First-principles data

- VRuCoSi3 (R3m), +2% biaxial strain in the (0001) plane: N12 V/N 13.6 A^3/atom
- Sr2MnSO6 (Fm-3m): PBEsol (remark: not the ground state; doubtful) hole conductivity effective mass (directional harmonic mean) 0.899 m_0
- ScAu₅Si (P4/mmm): r2SCAN+SOC V/N 17.9 A^3/atom
- InGa₄P₅ (R3m), [0001] axis strained uniaxially by -1%: r2SCAN ΔE vs. the undeformed cell 1.069 meV/atom, σ (uniaxial, tension positive) -1.607 GPa
- Cs₃HF₂ (P-3m1): LAK electron effective mass m* 0.50 m_0
- rhombohedral perovskite LaGaO₃: HSE06 D_calc 7.258 g/cm³, mean nearest-neighbor separation 2.062 Å, lattice parameter a 5.526 Å, cell length c 13.32 Å, mean bond length at the Ga site for 6-fold coordination 1.975 Å; vs observed: a = 5.543, c = 13.433 Å (diffraction); LaGaO3 (perovskite, Pnma): density = 7.208 g/cm³ (from unit-cell volume)
- Mg₃ZnO₄ (P4/nmm), -2.25% biaxial strain in (001), no Poisson relaxation: HSE06+BSE index of refraction at 589 nm (excitons included) 1.883
- HfAuAl (P63/mmc): v2-sregTM average DOS within approximately ±0.2 eV of the Fermi level 0.711 states/eV per atom
- ScCo₄Au (F-43m): PBEsol+SOC (remark: doubtful) average DOS within approximately ±0.2 eV of the Fermi level 1.339 states/eV per atom
- Zn₃Al (P-6m2): MACE-MPA-0 (machine-learned potential) V/N 15.7 A^3/atom
- NaLiZrSe₃ (C2/m), -0.8% biaxial strain parallel to (001): PBEsol wavenumber of the lowest-lying optical phonon at the Brillouin zone centre (negative if imaginary) 57.26 cm-1
- AuAgCl6 (R-3), -1% biaxial strain in the (0001) plane: r2SCAN+D3(BJ)-ATM V/N 23.3 A^3/atom
- Cl3F (Cmc21), at 2 GPa: DSH calculated bandgap energy 5.95 eV
- SnSiGe₂ (P3m1): PBEsol V/N 24.8 A^3/atom
- HfTiN₂Br₂ (P2/m): r2SCAN+D3(BJ) D_calc 6.648 g/cm³, mean nearest-neighbor separation 2.281 Å, lattice parameter a 6.087 Å, cell parameter along the b axis 3.520 Å, cell length c 9.869 Å, conventional unit cell angle β 101.9 degrees
- Cd₃ZnS₃Te (P3m1), -3% biaxial strain parallel to (0001): Stillinger-Weber (force field) ΔE vs. the undeformed cell 22.23 meV/atom, average in-plane normal stress (+ tensile, − compressive) -4.955 GPa
- SrY₂O₄ (Fd-3m): r2SCAN wavenumber of the lowest-lying optical phonon at the Brillouin zone centre (negative if imaginary) 104.8 cm-1, direction-averaged lattice contribution to the thermal conductivity at room temperature 12.90 W m⁻¹ K⁻¹, average κL at room temperature (isotopically pure) 12.92 W m⁻¹ K⁻¹; vs observed: SrY2O4 (Pnma): thermal conductivity = 7.6 W/(m K) (polycrystal, 99% dense, 300 K, laser flash with DSC heat capacity)
- LaAu4Sb (F-43m): r2SCAN Hill shear modulus 7.86 GPa, aggregate Young's modulus Y (VRH) 23.02 GPa, C11 119.8 GPa, C12 100.1 GPa, C44 6.76 GPa, Poisson's ratio νH in the Hill approximation 0.464
- ZrTi2Mo (P4/mmm): PET-OMat-S (machine-learned potential) (remark: doubtful: the cell is unstable against strain in DFT) Hill shear modulus 10.72 GPa, aggregate Young's modulus Y (VRH) 31.08 GPa, C11 170.0 GPa, C12 84.03 GPa, C13 82.16 GPa, C33 116.2 GPa
- CsRbOsO₂F₄ (Cm), -1.5% biaxial strain parallel to (001): B1WC calculated bandgap energy 2.91 eV
- FeTe (Fm-3m): r2SCAN (remark: not the ground state; doubtful: the run may have ended in a false, metastable or unconverged electronic or spin state; without LO-TO splitting) highest phonon wavenumber at q = 0 (without LO–TO splitting) 124 cm-1
- Sc4TiC4 (I4/m): PBEsol bulk elastic modulus 134 GPa
- Zr₂Nb₂VN₅ (P3m1): LDA average DOS within approximately ±0.2 eV of the Fermi level 0.368 states/eV per atom
- CaLaCoGa (F-43m): HSE06 (remark: not the ground state) bulk elastic modulus 47 GPa